Calculated properties

Ni-Cu-Sn compound NiCu2Sn2 in P-6m2, #187, +3.6% shear strain between [1-100] and [0001] / DFT (r2SCAN) / density of states within about 0.2 eV of the Fermi level: 0.248 states/eV per atom / energy relative to the unstrained cell: 3.129 meV/atom / shear stress: 1.688 GPa
Sc4Co in I4/m, -0.5% biaxial strain in the (100) plane / r²SCAN+rVV10 / density of states within about 0.2 eV of the Fermi level: 1.094 states/eV per atom
ordered CsBr0.75I0.25 in Cmmm, #65 / DFT (r2SCAN) (remark: doubtful) / hole mass (harmonic mean over directions): 2.133 m_e
Ag2HgGeS2Te2 in C2, #5, -1.5% uniaxial strain along [010] / MACE-MPA-0 (machine-learned potential) (remark: without LO-TO splitting) / top optical phonon: 301 cm⁻¹
Sr3S2Te in P-3m1, #164 / DFT-PBEsol / energy of formation: -2.02 eV per atom
Zn3MoO6 (zinc molybdenum oxide) in R3, #146, -2% biaxial strain in the (0001) plane / DFT (r2SCAN) / lowest optical phonon at the zone centre (negative if imaginary): 66.77 cm⁻¹ / mean electronic relative permittivity: 5.726 / long-wavelength refractive index (mean over directions): 2.393 / birefringence (extraordinary less ordinary index): -0.058
ordered W0.5Mo0.5Ni in Pm, #6 / hybrid DFT (HSE06) (remark: doubtful) / mean Fermi velocity: 4.035 10⁵ m/s
ordered W0.5Mo0.5Se2 in Cm, #8 / rVV10 / calculated band gap: 0.86 eV [lab value: W0.5Mo0.5Se2 (monolayer, P63/mmc): optical gap = 1.65 eV (monolayer, 12 K, photoluminescence)]